Computed values

barium gold antimonide BaAu2Sb2 (P21/m) / DFT (PBEsol) / average volume per atom 25.8 Å³ per atom
Mg3TaN3 (Cmcm), +2% biaxial strain in the (100) plane / r2SCAN meta-GGA / lattice parameter a 7.687 Å / length of lattice vector b 10.81 Å / c-axis length 4.514 Å / mass density 5.239 g/cm³ / mean distance to the closest neighbouring atom 2.015 Å / minimum first-shell coordination distance d_min of N 1.914 Å
yttrium scandium nitride Y2ScN2 (Cm) / DFT (PBEsol) / compression modulus 108 GPa
barium scandium ruthenium oxide Ba2ScRuO6 (Fm-3m) / DFT (PBEsol) (remark: not the ground state; doubtful: differences from other cells or methods may come from unequal k-meshes, smearings or other settings) / maximum local spin moment 1.309 μB; vs observed: ordered moment = 2.04 μB (for Ru, 3 K, neutron powder diffraction)
K2Cd2SPo2 (C2/m) / r2SCAN meta-GGA / ΔEf -0.87 eV atom⁻¹
Zr2CN (P63/mmc), in the Nb2CN lattice / HSE06 hybrid DFT / N(E) within ~0.2 eV of EF 0.267 states/eV per atom
C2H6Zn (P21/c), pressure: 1.5 GPa / HSE06+BSE / electron–hole binding energy of the lowest direct excitonic state 1.136 eV / energy of the lowest optically active exciton 4.901 eV / index of refraction n at a wavelength of 589 nm accounting for electron-hole attraction 1.949
In3SbSe2 (I4/mmm) / HSE06 hybrid DFT / lowest ω_opt(Γ) (< 0 if imaginary) 14.59 cm-1
Na2Ga2O2SSe (Pm), +2% biaxial strain parallel to (001), zero out-of-plane strain / DFT-LDA / calculated band-gap energy 2.02 eV
Mg-La compound MgLa2 (Cmcm) / r2SCAN meta-GGA / average volume per atom 34.0 Å³ per atom
Hf-Ag compound HfAg2 (P4/nmm), pressure: 2.5 GPa / DFT (PBEsol) / lowest ω_opt(Γ) (< 0 if imaginary) 69.84 cm-1
Mg2SeTe (R-3m), -0.8% biaxial strain in the (0001) plane / r2SCAN meta-GGA / lattice parameter a 4.004 Å / c-axis length 19.88 Å / mass density 4.604 g/cm³ / mean distance to the closest neighbouring atom 2.813 Å / minimum first-shell coordination distance d_min of Mg 2.781 Å / distance from magnesium to the furthest atom in its first coordination sphere 2.910 Å